- SrSi2 [P-3m1]: rSCAN theoretical band gap 0.00 eV; vs measured: SrSi2 (P4332): band gap = 0.04 eV (polycrystal, electrical transport)
- LiAuAgAl [F-43m]: PBE+D3(BJ) theoretical band gap 0.00 eV